Calculations on the (110) surface of HfZrO4 (space group I41/a) (3.6 Å film) with MACE-MPA-0 (machine-learned potential) yield a surface energy σ of 0.83 J/m2. Calculations on 3R-InCuO2 with PBEsol yield a volume per atom of 13.7 Å^3/atom. When InCuO2 (R-3m) is measured, the volume is 13.60 Å³/atom (diffraction).